DFT results

With LDA, we obtain for sodium orthothioborate (C2/c, no. 15) (+3% [001]/[010] shear strain) a theoretical electronic band gap of 2.32 eV.

With PET-OMat-S (machine-learned potential), we obtain for β-silicon nitride (+3.6% uniaxial strain parallel to [112̄0]) an E_strain of 13.42 meV/atom and a uniaxial normal stress (compression negative) of 11.43 GPa.

Calculations on Sr₂HfTaO₆ (P4/mmm, no. 123) with MACE-MPA-0 (machine-learned potential) yield a Voigt–Reuss–Hill shear modulus of 78.34 GPa, a Young's modulus (Voigt–Reuss–Hill average) of 202.7 GPa, a single-crystal elastic constant C11 of 261.1 GPa, a single-crystal elastic constant C12 of 142.4 GPa, a single-crystal elastic constant C13 of 85.27 GPa and a single-crystal elastic constant C33 of 324.9 GPa.

Calculations on zinc-blende aluminum phosphide (F4̄3m, no. 216) (cell parameters taken from GaP) with PBE yield a theoretical Eg^dir of 3.402 eV. In experiments on unstrained AlP (F-43m), the smallest direct gap is 3.6 eV (298 K).

With PBE, we obtain for a nanosheet of tin disulfide (+1% in-plane biaxial strain) an ionization energy of 6.88 eV.

Calculations on δ-tungsten mononitride with PBE yield a density of states N(E) averaged over approximately EF ± 0.2 eV of 0.522 states/eV per atom and an avg. Fermi velocity vF of 6.948 10⁵ m/s.

Calculations on Li₃NbS₄ (P4̄3m, no. 215) ((001)-plane biaxial strain: +2.25%, cell clamped out of plane) with optB88-vdW yield an E_strain of 2.759 meV/atom and a mean in-plane stress σ∥ (positive = tensile) of 0.702 GPa.

With PBE0@PBE, we obtain for 1T-HfSe2 (P-3m1) a theoretical Eg^dir of 2.927 eV. Experiment gives it a smallest direct gap of 2.02 eV (1T, reflectivity).

Calculations on ordered Hf₀.₅Zr₀.₅O₂ (P4̄m2, no. 115) (under biaxial strain of -1.5% in the (001) plane) with PET-OMat-S (machine-learned potential) (remark: without LO-TO splitting) yield a highest phonon wavenumber at q = 0 (without LO–TO splitting) of 671 cm^-1.

Calculations on aluminum antimonide (F4̄3m, no. 216) with r²SCAN+D3(BJ) yield a theoretical electronic band gap of 1.52 eV. Experimentally, it has a band gap of 1.58 eV (sphalerite, 300 K, indirect).

Calculations on SnSi4C5 (Imm2) (-3% biaxial strain in the (001) plane) with PBE yield a mean in-plane stress σ∥ (positive = tensile) of -12.52 GPa.

With PBEsol, we obtain for ordered Ge₀.₂₅Si₀.₇₅ (P3m1, no. 156) (under biaxial strain of +1.2% in the (0001) plane) an E_strain of 3.909 meV/atom and a mean in-plane stress σ∥ (positive = tensile) of 2.472 GPa.

With PET-OMat-S (machine-learned potential), we obtain for Fe₂Pd (P3̄m1, no. 164) an E_f of 0.07 eV/atom.

Calculations on K₃InCl₆ (Fm3̄m, no. 225) (at p = 4.5 GPa) with LDA yield an effective mass of electrons of 0.43 m_e.

With PBEsol, we obtain for L10 PtNi (at p = 4 GPa) (remark: without LO-TO splitting) a highest phonon wavenumber at q = 0 (without LO–TO splitting) of 268 cm^-1.

Calculations on zinc-blende gallium phosphide (F4̄3m, no. 216) (under biaxial strain of +2% in the (110) plane) with PW91 yield a direction-averaged hole mass mh (harmonic mean) of 0.173 m_e, an E_strain of 8.712 meV/atom and a mean in-plane stress σ∥ (positive = tensile) of 3.267 GPa. In the lab, unstrained GaP (zincblende, F-43m) shows a hole mass of 0.5 m_e (300 K).

With PBEsol, we obtain for RbGeBrI₂ (Cm, no. 8) (+3.6% uniaxial strain parallel to [001]) (remark: without LO-TO splitting) a highest phonon wavenumber at q = 0 (without LO–TO splitting) of 178 cm^-1.

Calculations on ordered NbW₀.₅Mo₀.₅ (Pmm2, no. 25) (at p = 16 GPa) with PET-MAD-S 1.6 (machine-learned potential) yield a cell volume per atom of 15.5 Å^3/atom.

With PBE, we obtain for Na₃NbO₈ (I4̄2m, no. 121) a theoretical Eg^dir of 2.811 eV.

Calculations on zinc-blende CdTe (F-43m) (-3% biaxial strain in the (001) plane) with Stillinger-Weber (force field) (remark: without LO-TO splitting) yield a highest phonon wavenumber at q = 0 (without LO–TO splitting) of 210 cm^-1. Experimentally, unstrained CdTe (F-43m) has a highest zone-centre phonon of 141 cm⁻¹ (Raman scattering).

With r²SCAN, we obtain for Ga₃AsSb₂ (Imm2, no. 44) a bulk modulus of 59 GPa.

With HSE06@PBE, we obtain for a sheet of CdCl2 an ionization energy of 9.01 eV.

With HSE06@PBE, we obtain for rock-salt NaBr (Fm-3m) a theoretical Eg^dir of 5.338 eV. In experiments on it, the band gap is 7.4 eV.

Calculations on GaPbTe (R3̄m, no. 166) with rev-vdW-DF2 yield an E_f of -0.02 eV/atom.

With r²SCAN, we obtain for dicobalt silicide (Fm3̄m, no. 225) (AFM, alternating (110) planes) a net spin moment of 0.00 μ_B/atom.

With PBEsol, we obtain for RhCo (P3m1, no. 156) (under biaxial strain of -1.2% in the (0001) plane) a net spin moment of 0.85 μ_B/atom.

Calculations on InGa₂PAs₂ (Imm2, no. 44) with PBE yield a Voigt–Reuss–Hill shear modulus of 37.09 GPa, a Young's modulus (Voigt–Reuss–Hill average) of 92.39 GPa, a polycrystalline Poisson's ratio ν (Hill average) of 0.246, an empirical-model Hv of 5.600 GPa and a longitudinal acoustic velocity (polycrystalline average) of 4.734 km/s.

Calculations on Ta5NbSb2 (P-4m2) with r²SCAN yield a density of states N(E) averaged over approximately EF ± 0.2 eV of 0.335 states/eV per atom.

Calculations on Sr2TiNbO6 (P4/mmm) with PET-OMat-S (machine-learned potential) yield a single-crystal elastic constant C44 of 77.78 GPa, a polycrystalline Poisson's ratio ν (Hill average) of 0.270, a longitudinal acoustic velocity (polycrystalline average) of 7.420 km/s, a S-wave velocity of the polycrystalline material of 4.164 km/s and a ΘD (elastic) of 586.4 K.

With LDA, we obtain for barium titanate (Pm3̄m, no. 221) a lowest zone-center optical phonon frequency (negative if imaginary) of -149.0 cm^-1.

With PET-OMat-S (machine-learned potential), we obtain for RuNi2Cu2 (I4/mmm) a lowest zone-center optical phonon frequency (negative if imaginary) of 92.49 cm^-1.

With PBEsol, we obtain for CoAuCu₂Sn₄ (P2/m, no. 10) (under biaxial strain of -1% in the (001) plane) a distance from Au to its farthest first-shell neighbor of 2.776 angstrom and an ε⊥ (normal to the (001) plane) of 1.117 %.